Simulation summary

At the GGA-PBE level, Ni2HgSi [P4/mmm, No. 123] (P = 4 GPa) shows a D(E) averaged from about 0.2 eV below to about 0.2 eV above EF of 0.347 states/eV per atom and a ⟨vF⟩ of 6.189 10⁵ m/s.

At the PET-OMat-S (machine-learned potential) level, HfCrN2 [P-6m2] shows a mean atomic volume of 10 Å³ per atom.

According to PET-MAD-S 1.6 (machine-learned potential), MgZnO2 [P3m1] has a bulk elastic modulus of 132 GPa.

In the lab, unstrained Cs3Sb2Br9 (P-3m1) shows a volume of 37.80 Å³/atom (diffraction). At the GGA-PBE level, trigonal Cs3Sb2Br9 [P-3m1] (-1% uniaxial strain along [1-100]) shows a mean atomic volume of 41 Å³ per atom.

At the PBE0 level, Si2SnGe [P31m, No. 157] ((0001) plane strained biaxially by -1%) shows a computed minimum direct band gap of 1.696 eV.

According to GGA-PBEsol, InGa3N4 [P-4m2, No. 115] ((001)-plane biaxial strain: +2.4%, cell clamped out of plane) has an average distance from each atom to its closest neighbor of 2.011 angstrom, a minimum distance from N to its nearest neighbors of 1.988 angstrom and a maximum first-shell bond length around nitrogen of 2.159 angstrom.

At the PBE+D3(BJ) level, Mg3ZnO4 [P-43m, No. 215] ((001) plane strained biaxially by -1.5%) shows a strain energy of 2.192 meV atom⁻¹ and an average in-plane stress (tensile positive) of -1.550 GPa.

According to PBE+D3(BJ), ZnSnO2 [P4mm, No. 99] has a calculated density of 5.350 g/cm^3, an average distance from each atom to its closest neighbor of 2.076 angstrom, an a-axis length of 3.888 angstrom, a unit-cell edge length c of 4.437 angstrom and an average Zn-site bond length (4 nearest neighbors) of 2.021 angstrom.

At the rigid-ion Morse (force field) level, Sn2SiGeO8 [Pmmm] (+1% biaxial strain in the (001) plane) shows a strain energy of 3.655 meV atom⁻¹ and an average in-plane stress (tensile positive) of 5.513 GPa.

At the GGA-PBE level, TiRu3O8 [P2/m, No. 10] shows a D(E) averaged from about 0.4 eV below to about 0.4 eV above EF of 0.587 states/eV per atom.

According to LDA, BaSrHfZrO6 [F-43m, No. 216] ((001) plane strained biaxially by -2%) has a computed minimum direct band gap of 3.224 eV.

At the GGA-PBE level, PbOS [P4/nmm, No. 129] shows a D(E) averaged from about 0.2 eV below to about 0.2 eV above EF of 0.734 states/eV per atom.

At the GGA-PBE level, PbAuOF [P4/nmm, No. 129] shows a computed E_gap of 0.0 eV.

According to PET-OMAD-S (machine-learned potential), ZrW2N3 [P-3m1, No. 164] has a C44 of 162.8 GPa.

In experiments on Pt (Fm-3m), the volume is 15.08 Å³/atom (diffraction). At the CHGNet 0.3.0 (machine-learned potential) level, body-centered cubic Pt shows a mean atomic volume of 16 Å³ per atom.

At the PET-OMat-S (machine-learned potential) level, FePtSi4 [R-3m, No. 166] shows a ΔHf of -0.4 eV atom⁻¹.

According to GGA-PBEsol, InGaAlP3 [P3m1, No. 156] has a C13 of 42.27 GPa, a C33 of 156.1 GPa, a C44 of 36.97 GPa, a ν (Hill average) of 0.271, an empirical Vickers hardness estimate of 6.341 GPa and a longitudinal wave velocity of the polycrystalline aggregate of 5.901 km/s.

Measurements on LaLuO3 (perovskite, Pnma) find a static permittivity of 22 (single crystal). At the GGA-PBE level, LaLuO3 [P3m1] shows an εs of 24.

According to GLLB-SC, a freestanding sheet of ZnGeSe2 has a computed minimum direct band gap of 1.529 eV.

In experiments on unstrained AuSn4 (Aea2), the volume is 24.84 Å³/atom (diffraction). At the r²SCAN level, η-AuSn4 [Ccce, No. 68] ((001) plane strained biaxially by +0.5%) shows a mean atomic volume of 26 Å³ per atom.

Experimentally, unstrained Sn (α) has a band gap of 0.0 eV (0 K, direct). At the WC+SOC level, bct Sn [I4/mmm] (-1.2% uniaxial strain along [100]) shows a computed E_gap of 0.0 eV.

At the rev-vdW-DF2 level, NbOCl3 [P42/mnm, No. 136] (P = 1.5 GPa) shows a computed minimum direct band gap of 2.421 eV.

At the LDA level, a sheet of C (-1% uniaxial strain in its plane, at right angles to a shortest lattice vector) (remark: doubtful: the k-mesh, or the interpolation on it, may be too coarse; without LO-TO splitting) shows a highest optical phonon frequency at Γ of 1641 cm-1.

According to LDA, hcp Cd [P63/mmc] (remark: doubtful) has a ⟨vF⟩ of 14.95 10⁵ m/s.